First-principles data

[MACE-MPA-0 (machine-learned potential)] InCuNi2 (F-43m, No. 216): volume per atom = 13 Å³ per atom
[PBE] Sn2PbSi5 (Pm), +2.4% biaxial strain in the (001) plane: volume per atom = 27 Å³ per atom
[MACE-MPA-0 (machine-learned potential)] MgHgPb3Te5 (R3m, No. 160), under an applied pressure of 2 GPa: volume per atom = 31 Å³ per atom
[PBE] Ca3NAs (Pm-3m, No. 221): volume per atom = 22 Å³ per atom; vs measured: Ca3NAs (Pnma): volume = 21.54 Å³/atom (diffraction)
[r2SCAN] Hg2Cd2SeTe3 (R3m, No. 160), (0001) in-plane biaxial strain of -0.75%: volume per atom = 34 Å³ per atom
[PBE+D3] AlB5P6 (P-62m, No. 189): volume per atom = 17 Å³ per atom
[MEAM (force field)] 33R-carborundum, -1.5% axial strain in the [11-20] direction: volume per atom = 10 Å³ per atom; vs measured: unstrained SiC (P3m1): volume = 10.33 Å³/atom (diffraction)
[MACE-MPA-0 (machine-learned potential)] BaCuCoAs2 (I-4m2): volume per atom = 21 Å³ per atom
[PBEsol] BiAlSe3 (R-3c): volume per atom = 23 Å³ per atom
[PBE+D3(BJ)] MoTaS4 (P-6m2, No. 187), (0001) in-plane biaxial strain of -1%: volume per atom = 18 Å³ per atom
[PBEsol] PbZn2Hg (F-43m, No. 216): volume per atom = 21 Å³ per atom
[PBE] wurtzite InN (P63mc): volume per atom = 16 Å³ per atom; vs measured: volume = 15.39 Å³/atom (diffraction)